compound & space group & system & functional & remark & calculated band gap [eV] & lab value \\
\hline
LiNbS3 & R3c & - & HSE06@PBE & - & 1.76 & - \\
orthorhombic NaTaO$_{3}$ & Pnma, No. 62 & - & HSE06@PBE & - & 4.40 & band gap = 4.0 eV (perovskite, powder, diffuse reflectance) \\
Ta$_{2}$O$_{5}$(010) surface & Pmmn, No. 59 & 13.1 Å film & DFT-PBE & - & 1.06 & bulk Ta2O5 (phase not stated): band gap = 4.0 eV \\
RhCo(11$\bar{2}$0) surface & P$\bar{6}$m2, No. 187 & 6.5 Å film & vdW-DF-cx & - & 0.00 & - \\
Ni$_{3}$In$_{2}$Bi$_{2}$(001) surface & C2/m, No. 12 & 15.7 Å film & DFT-PBE & - & 0.00 & - \\
WSeTe & P$\bar{3}$m1, No. 164 & atomically thin sheet, 3 layers & PBE+rVV10L & - & 0.36 & - \\
FeCoB & Fmmm & (110) surface, 7.1 Å film & DFT-PBE & - & 0.00 & - \\
diamond (C) & - & - & PBE0 & - & 6.23 & band gap = 5.6 eV (diamond) \\
CsBSe$_{3}$(001) surface & P2$_{1}$/c, No. 14 & 5.9 Å film & DFT-PBE & - & 1.64 & - \\
CdO & - & (10$\bar{1}$0)-oriented film, about 12 Å thick, with Ni for the outermost Cd & DFT (LDA) & - & 0.00 & - \\
pyrite-type RuO$_{2}$(110) surface & - & 5.1 Å film & AM05 & - & 0.00 & bulk RuO2 (rutile, P42/mnm): band gap = 0 eV (metallic, no gap) \\
YAl5N6 & C2/m & - & DFT-PBE & - & 1.99 & - \\
InGaSe$_{2}$ & R3m, No. 160 & atomically thin sheet, 2 layers & PBE+D3 & - & 1.02 & - \\
Si5C2Ge3 & I-4m2 & - & rev-vdW-DF2 & - & 0.00 & - \\
rhombohedral MoS$_{2}$ & - & atomically thin sheet, 2 layers & DFT (LDA) & - & 1.13 & - \\
CoNiAl$_{2}$ & P2$_{1}$, No. 4 & - & DFT-r2SCAN & - & 0.00 & - \\
In$_{4}$AsP$_{3}$ & P$\bar{4}$3m, No. 215 & - & PBE+D3(BJ) & - & 0.28 & - \\
6H-CdI$_{2}$ & P$\bar{3}$m1, No. 164 & atomically thin sheet, 4 layers & HSE06+D3(BJ) & - & 3.16 & bulk CdI2 (phase not stated): band gap = 3.48 eV \\
4H-SrMnO$_{3}$ & P6$_{3}$/mmc, No. 194 & - & DFT-PBE & not the ground state & 0.55 & SrMnO3 (4H hexagonal perovskite, P63/mmc): band gap = 2.5 eV (film, UV-Vis transmission) \\
In$_{2}$S$_{3}$(11$\bar{2}$0) surface & R$\bar{3}$, No. 148 & 12.9 Å film & DFT-HSE06 & - & 2.05 & bulk In2S3 (β, I41/amd): band gap = 2.0 eV \\
MoSSe & P$\bar{3}$m1, No. 164 & atomically thin sheet, 4 layers & HSE06@PBE & - & 1.16 & MoSSe (P3m1): optical gap = 1.78 eV (film, 1 layer, 0 K, photoluminescence of the neutral exciton) \\
NaBiS$_{2}$(11$\bar{2}$0) surface & R$\bar{3}$m, No. 166 & 8.0 Å film & HSE06@PBE & - & 2.51 & NaBiS2 (alloy, Fm-3m): band gap = 1.4 eV (nanostructure, optical absorption) \\
tetragonal CuI & - & atomically thin sheet, 1 layer & PBEsol+D3(BJ) & - & 2.08 & bulk CuI (sphalerite, F-43m): band gap = 3.06 eV (298 K) \\
GeSb2Te4 & R3m & sheet, 1 layer & optB88-vdW & - & 0.32 & - \\
rock-salt BaSe & Fm$\bar{3}$m, No. 225 & - & PBE0@PBE & - & 3.51 & band gap = 3.42 eV (NaCl structure, 2 K, indirect, X-Gamma) \\
ZrSSe & P6$_{3}$mc, No. 186 & - & RPBE & - & 0.00 & ZrSSe (P-3m1): band gap = 1.46 eV (single crystal, n-type, approximate) \\
BaSc$_{2}$B$_{2}$O$_{7}$ & R32, No. 155 & - & DFT-HSE06 & - & 5.77 & - \\
Na2Li2SeS3 & P3m1 & - & GW (G₀W₀@PBEsol) & - & 2.11 & - \\
Fe$_{2}$CoNi(110) surface & P4/mmm, No. 123 & 6.1 Å film & WC & - & 0.00 & - \\
Si$_{2}$CGe(100) surface & Pmn2$_{1}$, No. 31 & 10.1 Å film & DFT-PBEsol & - & 0.27 & - \\
cubic CdTe & F$\bar{4}$3m, No. 216 & - & DFT-r2SCAN & - & 1.16 & band gap = 1.44 eV (298 K) \\
HfTi$_{3}$O$_{8}$ & Immm, No. 71 & - & PBEsol0 & - & 4.28 & - \\